According to PBEsol, AlCuCo (I4mm) (-1.2% strain applied along the [110] axis) has a D(E) averaged from about 0.2 eV below to about 0.2 eV above E_F of 0.518 states/eV per atom, an average v_F of 3.656 10⁵ m/s, a directionally averaged bare plasma frequency of 4.456 eV, a ρ × λ (directional average) of 11.53 10⁻¹⁶ Ω m², a strain energy of 1.023 meV per atom and a uniaxial tensile stress (negative in compression) of -2.374 GPa.
According to PBEsol+U, anti-CdI2-type dititanium oxide (P3̄m1) has a D(E) averaged from about 0.2 eV below to about 0.2 eV above E_F of 0.368 states/eV per atom and an average v_F of 3.915 10⁵ m/s.
At the PBEsol level, AlV₂ (Cmcm) (+3% isotropic strain within the (010) plane) shows a D(E) averaged from about 0.2 eV below to about 0.2 eV above E_F of 1.034 states/eV per atom, a strain energy of 13.15 meV per atom and an average of the two in-plane principal stresses (tension taken as positive) of 5.000 GPa.
According to r2SCAN+SOC, Rh₅Ti (Cmmm) has a D(E) averaged from about 0.2 eV below to about 0.2 eV above E_F of 1.003 states/eV per atom.
At the r2SCAN level, Ti₂WVSi₄ (Pmm2) shows a D(E) averaged from about 0.2 eV below to about 0.2 eV above E_F of 0.521 states/eV per atom.
At the r2SCAN level, ordered Ti₃Ge₀.₅Si₀.₅ (P6̄m2) shows a D(E) averaged from about 0.2 eV below to about 0.2 eV above E_F of 0.828 states/eV per atom.
At the vdW-DF-cx level, B₃AlAsSb₃ (R3m) (same cell size and shape as B₃AlPSb₃) shows a D(E) averaged from about 0.2 eV below to about 0.2 eV above E_F of 0.176 states/eV per atom.
At the LDA (VWN) level, IrRu₂Si₃ (P4/mmm) shows a D(E) averaged from about 0.2 eV below to about 0.2 eV above E_F of 0.501 states/eV per atom.
At the optB88-vdW level, Ti3Nb3Ir2 (Pmm2) shows a D(E) averaged from about 0.2 eV below to about 0.2 eV above E_F of 0.899 states/eV per atom.
At the r2SCAN level, NiAs-type NbS (P63/mmc) (+1.5% biaxial strain in the (10-10) plane) shows a D(E) averaged from about 0.2 eV below to about 0.2 eV above E_F of 0.663 states/eV per atom, an average v_F of 5.298 10⁵ m/s, a strain energy of 6.023 meV per atom and an average of the two in-plane principal stresses (tension taken as positive) of 4.222 GPa.
According to r2SCAN-L, cubic triniobium tin (+0.8% strain applied along the [001] axis) has a D(E) averaged from about 0.2 eV below to about 0.2 eV above E_F of 1.384 states/eV per atom.
According to HSE06, SnCeMg (I4/mmm) has a D(E) averaged from about 0.2 eV below to about 0.2 eV above E_F of 0.327 states/eV per atom, a near-E_F spin polarization of 16.58 % and a largest atomic spin magnetic moment of 1.052 μ_B. When SnCeMg (Pnma) is measured, the ordered moment is 1.45 μB (for Ce, 2 K, neutron powder diffraction).
At the SCAN level, CaPdAg4 (F-43m) (+0.5% biaxial strain in the (111) plane) shows a D(E) averaged from about 0.2 eV below to about 0.2 eV above E_F of 0.262 states/eV per atom.
At the HISS level, Pd₃W (I4/mmm) (-1% strain applied along the [110] axis) shows a D(E) averaged from about 0.2 eV below to about 0.2 eV above E_F of 0.426 states/eV per atom, an average v_F of 6.018 10⁵ m/s, a strain energy of 1.461 meV per atom and a uniaxial tensile stress (negative in compression) of -3.305 GPa.
At the HSE12s level, GaRhRuGe (F4̄3m) shows a D(E) averaged from about 0.2 eV below to about 0.2 eV above E_F of 0.133 states/eV per atom.
According to r2SCAN+SOC, ZnPdZr₄ (Cmmm) has a D(E) averaged from about 0.2 eV below to about 0.2 eV above E_F of 0.541 states/eV per atom.